At the DFT-PBEsol level, MgSnZnO3 (space group #8) (at p = 8 GPa) (remark: doubtful: the gap is so narrow that the bands may be crossed or inverted) shows a theoretical smallest direct gap of 0.048 eV. According to PBE0@PBE, Bi2Sb2Se3Te3 (space group #6) (shear strain of +1.5% between the [100] and [010] directions) has a theoretical smallest direct gap of 0.721 eV. Experiment gives unstrained SiC (3C, F-43m) a smallest direct gap of 6.0 eV (298 K). At the DFT-r2SCAN level, 6H-SiC (space group P63mc) (+1.5% biaxial strain in the (0001) plane, other dimensions held) shows a theoretical smallest direct gap of 3.550 eV. When GaAl2N3 (alloy, P63mc) is measured, the band gap is 4.87 eV (film, optical transmittance and reflectance). According to HSE06@PBE, GaAl2N3 (space group #156) (biaxially strained by +1.5% in the (10-10) plane) has a theoretical smallest direct gap of 4.042 eV. At the DFT-PBEsol level, AlBN2 (space group Cm) shows a theoretical smallest direct gap of 2.724 eV. According to GFN1-xTB (tight binding), AlB3N4 (space group Imm2) (at 4.5 GPa) has a theoretical smallest direct gap of 1.278 eV. At the vdW-DF-C09 level, Pt2S3Se (space group #156) shows a theoretical smallest direct gap of 0.730 eV. According to rev-vdW-DF2, α-Bi2SeO5 (space group Aem2) (-4.5% biaxial strain in the (100) plane) has a theoretical smallest direct gap of 2.786 eV. At the GW (G0W0@PBE) level, Li2TaNbO6 (space group #107) (biaxially strained by -0.75% in the (001) plane) shows a theoretical smallest direct gap of 3.706 eV. At the DFT-HSE06 level, SnSi5 (space group P3m1) (+1.2% biaxial strain in the (0001) plane) shows a theoretical smallest direct gap of 0.964 eV. Experiment gives CsBr (Pm-3m) a band gap of 7.3 eV (CsCl type, mostly low-temperature values). At the HSE06@PBE level, B2 CsBr shows a theoretical smallest direct gap of 5.362 eV. At the DFT-HSE06 level, wurtzite SiGe (space group P63mc) (+2.4% uniaxial strain along [11-20], other dimensions held) shows a theoretical smallest direct gap of 0.763 eV. At the DFT-PBEsol level, Al4P3As (space group #160) (shear strain of +4.5% between the [0001] and [11-20] directions) shows a theoretical smallest direct gap of 1.881 eV. According to PBE0, Ca2NH (space group #164) (uniaxial [0001] strain of -3%) has a theoretical smallest direct gap of 3.367 eV. At the LDA (VWN) level, Al3GaP4 (space group #215) shows a theoretical smallest direct gap of 1.495 eV. In the lab, CaTiO3 (orthorhombic perovskite, Pnma) shows a smallest direct gap of 3.5 eV (Gamma-Gamma, approximate). At the GW (G0W0@LDA) level, cubic CaTiO3 (space group Pm-3m) shows a theoretical smallest direct gap of 3.956 eV.